First-principles data

With DFT (PBEsol), we obtain for Ag₂CuAl₉ (C2/m, monoclinic) (remark: without LO-TO splitting) a top optical phonon of 322 cm⁻¹.
Calculations on MgAu₂SiSe₄ (I4̄2m, tetragonal) with DFT (PBEsol) (remark: without LO-TO splitting) yield a top optical phonon of 383 cm⁻¹.
Calculations on Sn₂Pb₇Si (Cm, monoclinic) with PET-OMAD-S (machine-learned potential) (remark: without LO-TO splitting) yield a top optical phonon of 264 cm⁻¹.
With BEEF-vdW, we obtain for LuCuO₂ (P6₃/mmc, hexagonal) (remark: without LO-TO splitting) a top optical phonon of 699 cm⁻¹.
With PET-OMat-S (machine-learned potential), we obtain for TiCo₂PtSi₅ (P3m1, trigonal) (remark: without LO-TO splitting) a top optical phonon of 359 cm⁻¹.
With MACE-MPA-0 (machine-learned potential), we obtain for V₃Ga (P6₃/mmc, hexagonal) (remark: without LO-TO splitting) a top optical phonon of 165 cm⁻¹.
Calculations on Zn₆SSe₂Te₃ (Pmm2, orthorhombic) with DFT (PBEsol) (remark: without LO-TO splitting) yield a top optical phonon of 290 cm⁻¹.
Calculations on LiP₃O₈ (C2/m, monoclinic) with MACE-MPA-0 (machine-learned potential) (remark: doubtful: it relaxed to a cell whose proportions differ from the given one's by over 8%; without LO-TO splitting) yield a top optical phonon of 1249 cm⁻¹.
With PET-OMat-S (machine-learned potential), we obtain for Pt2PSb2Cl (P21) (remark: without LO-TO splitting) a top optical phonon of 320 cm⁻¹.
Calculations on YAu₃B₂ (P6/mmm, hexagonal) with vdW-DF2 (remark: without LO-TO splitting) yield a top optical phonon of 310 cm⁻¹.
With MACE-MPA-0 (machine-learned potential), we obtain for MoMnCrO6 (P312) (remark: not the ground state; without LO-TO splitting) a top optical phonon of 723 cm⁻¹.
With rVV10, we obtain for CS₂ (P4₂/mnm, tetragonal) (at 1 GPa) (remark: without LO-TO splitting) a top optical phonon of 1483 cm⁻¹. When CS2 (Cmce) at ambient pressure is measured, the highest zone-centre phonon is 1530 cm⁻¹ (ATR infrared).
Calculations on VCu₃ (Pm3̄m, cubic) with PET-OMat-S (machine-learned potential) (remark: without LO-TO splitting) yield a top optical phonon of 235 cm⁻¹.
With SevenNet-0 (machine-learned potential), we obtain for RuFeIr₄ (Pmmm, orthorhombic) (remark: without LO-TO splitting) a top optical phonon of 163 cm⁻¹.
Calculations on CaTl2MoWO8 (R3m) with PET-OMAD-S (machine-learned potential) (remark: without LO-TO splitting) yield a top optical phonon of 948 cm⁻¹.
Calculations on SrHfPb₂O₆ (F4̄3m, cubic) with MACE-MPA-0 (machine-learned potential) (remark: without LO-TO splitting) yield a top optical phonon of 763 cm⁻¹.
With DFT (LDA), we obtain for Zr5FeZn4 (P4/mmm) (remark: without LO-TO splitting) a top optical phonon of 233 cm⁻¹.
Calculations on Cr₄AgZnS₈ (F4̄3m, cubic) with DFT (PBEsol) (remark: without LO-TO splitting) yield a top optical phonon of 400 cm⁻¹.
With DFT (PBEsol), we obtain for U₂Hf (P6/mmm, hexagonal) (remark: without LO-TO splitting) a top optical phonon of 145 cm⁻¹.
With PET-OMat-S (machine-learned potential), we obtain for Na2MoF6 (P-31m) (remark: without LO-TO splitting) a top optical phonon of 559 cm⁻¹.
Calculations on ScAuPd₄ (F4̄3m, cubic) with PET-OMat-S (machine-learned potential) (remark: without LO-TO splitting) yield a top optical phonon of 317 cm⁻¹.
Calculations on WTiNb₂O₈ (Cm, monoclinic) with PET-OMat-S (machine-learned potential) (remark: without LO-TO splitting) yield a top optical phonon of 815 cm⁻¹.
Calculations on Bi₂S₂Se (R3m, rhombohedral) with rev-vdW-DF2 (remark: without LO-TO splitting) yield a top optical phonon of 245 cm⁻¹.
With hybrid DFT (HSE06), we obtain for Mn4AlC2As (P-6m2) (spins ferromagnetic) (remark: doubtful; without LO-TO splitting) a top optical phonon of 561 cm⁻¹.
With hybrid DFT (HSE06), we obtain for La₂RhNiB₂N₂ (P4̄m2, tetragonal) (remark: without LO-TO splitting) a top optical phonon of 1030 cm⁻¹.
With PET-OMat-S (machine-learned potential), we obtain for Ag₂Co₂PtAl₅ (C2/m, monoclinic) (remark: without LO-TO splitting) a top optical phonon of 316 cm⁻¹.
Calculations on AgNCO (R3m, rhombohedral) with vdW-DF2 (remark: without LO-TO splitting) yield a top optical phonon of 2115 cm⁻¹.
With PET-OMat-S (machine-learned potential), we obtain for IrPd₅Si₃ (I4̄m2, tetragonal) (remark: without LO-TO splitting) a top optical phonon of 371 cm⁻¹.
With Stillinger-Weber (force field), we obtain for ordered Cd₀.₅Hg₀.₅S₀.₅Te₀.₅ (P3m1, trigonal) (remark: without LO-TO splitting) a top optical phonon of 347 cm⁻¹.
With PET-MAD-S 1.6 (machine-learned potential), we obtain for Mg₃BN₃ (P4/mmm, tetragonal) (+1.5% biaxial strain in the (100) plane, other dimensions held) (remark: without LO-TO splitting) a top optical phonon of 1728 cm⁻¹.
With rVV10, we obtain for ZrPt₂S₃Se₃ (P3m1, trigonal) (remark: without LO-TO splitting) a top optical phonon of 307 cm⁻¹.
With rVV10, we obtain for C₁₀H₁₂N₂ (Cc, monoclinic) (at 1 GPa) (remark: doubtful: the cell isn't fully relaxed; without LO-TO splitting) a top optical phonon of 3113 cm⁻¹.